Cs2AgInCl6 double perovskite by DFT (PBEsol) -> atomic volume 28.0 Å³ per atom [observed: volume = 28.68 Å³/atom (213 K, diffraction)]
2H-PbI2 (P-3m1) by PBE+D3(BJ) -> atomic volume 41.8 Å³ per atom [observed: volume = 41.79 Å³/atom (diffraction)]